First-principles data

At the r²SCAN level, the O_P–O_P center in GaP (gallium(III) phosphide) (remark: the host may rearrange around O_P–O_P(0)) shows a metastable transition level above valence band (+1/0) of 0.10 eV and a metastable transition level above valence band (0/-1) of 1.83 eV.
At the r2SCAN with HSE06 band edges level, a Vac_O center in CsScMo2O8 (cesium scandium molybdate) (space group P-3m1, no. 164) (site 6i at 0.17 0.83 0.35) (remark: further charges may be stable) shows a zero phonon line (hole capture at charge +1) of 2.90 eV, a relaxation energy (hole capture at charge +1) of 1.05 eV, a mean phonon energy (hole capture at charge +1) of 79 meV, a classical barrier to nonradiative capture (hole capture at charge +1) of 0.81 eV, an emission peak if radiative (hole capture at charge +1) of 1.85 eV and an emission width at 300 K (hole capture at charge +1) of 0.71 eV.
At the HSE level, La3Bi5O12(100) (space group I-43m, no. 217) (a half-occupied layer of La2Bi4 termination above Bi, from the bulk band edges) shows an electron affinity of 1.35 eV.
At the DD-RSH-CAM level, a P_Se center in β-indium monoselenide shows a transition level above valence band (0/-1) of 0.49 eV and a transition level below conduction band (0/-1) of 1.05 eV.
At the r²SCAN level, CsCl-type YbTl(100) (a half-occupied layer of Tl termination above Yb) shows an outer atoms move out from slab middle (Tl) of -0.08 Å.
At the r²SCAN level, Y7Ru2Te2(001) (space group Imm2, no. 44) (2 Y termination above Y) shows a work function of 2.91 eV.
At the r2SCAN+U level, Cs2KCoF6(110) (space group Immm, no. 71) (F termination above 2 Cs, from the bulk band edges) shows an electron affinity of 3.86 eV.
According to HSE, the (101) surface of SrTiO3 (space group Imma) (ending in O over Ti2O2, from the bulk band edges) has an electron affinity of 3.83 eV. Experimentally, SrTiO3 (perovskite, Pm-3m) has an electron affinity of 4.1 eV (single crystal).